{"formula": "PdAu2In", "sg": "F-43m", "xc": "hybrid DFT (HSE06)", "atomic volume [Å³ per atom]": 17.5}
{"formula": "rhombohedral YGaO3", "sg": "R-3c, rhombohedral", "xc": "DFT (r2SCAN)", "atomic volume [Å³ per atom]": 11.0}
{"formula": "Pd9InSb2", "sg": "P-3m1", "xc": "SOGGA11", "atomic volume [Å³ per atom]": 16.6}
{"formula": "monoclinic Na2Ga2OSe3", "sg": "C2, monoclinic", "case": "under uniaxial strain of -0.5% in the [010] direction", "xc": "DFT (r2SCAN)", "atomic volume [Å³ per atom]": 22.3}
{"formula": "Nb2VRh", "sg": "P4/mmm", "xc": "AM05", "atomic volume [Å³ per atom]": 15.4}
{"formula": "monoclinic Fr6H2BrCl3", "sg": "Cm, monoclinic", "case": "+1.5% equibiaxial strain in (100)", "xc": "HISS", "atomic volume [Å³ per atom]": 43.3}
{"formula": "half-Heusler VNiSb", "case": "P = 2.5 GPa", "xc": "CHGNet 0.3.0 (machine-learned potential)", "atomic volume [Å³ per atom]": 16.6}
{"formula": "tetragonal Y2ZrP3", "sg": "I4/mmm, tetragonal", "xc": "DFT-PBEsol", "atomic volume [Å³ per atom]": 20.4}
{"formula": "Ga4PBi2Sb", "sg": "R3m", "xc": "PET-OMAD-S (machine-learned potential)", "atomic volume [Å³ per atom]": 27.7}
{"formula": "monoclinic CsRbK2I4", "sg": "P2/m, monoclinic", "xc": "hybrid DFT (HSE06)", "atomic volume [Å³ per atom]": 50.5}
{"formula": "InNbO4", "sg": "P21212", "measured": "InNbO4 (P2/c): volume 11.96 Å³/atom (diffraction)", "xc": "DFT (LDA)", "atomic volume [Å³ per atom]": 11.9}
{"formula": "tetragonal BaMg2AgAl", "sg": "I4mm, tetragonal", "xc": "PET-OMat-S (machine-learned potential)", "atomic volume [Å³ per atom]": 27.4}
{"formula": "wurtzite InN", "sg": "P63mc", "case": "+1.5% uniaxial strain along [1-100]", "measured": "unstrained InN (P63mc): volume 15.39 Å³/atom (diffraction)", "xc": "DFT (r2SCAN)", "atomic volume [Å³ per atom]": 15.7}
{"formula": "AgAuAl2", "sg": "P4mm", "xc": "hybrid DFT (HSE06)", "atomic volume [Å³ per atom]": 16.7}
{"formula": "Hf2CS MAX phase", "sg": "P63/mmc, hexagonal", "xc": "SOGGA", "atomic volume [Å³ per atom]": 14.3}
{"formula": "Zr2AgAl", "sg": "P4/mmm", "xc": "EAM (force field)", "atomic volume [Å³ per atom]": 20.6}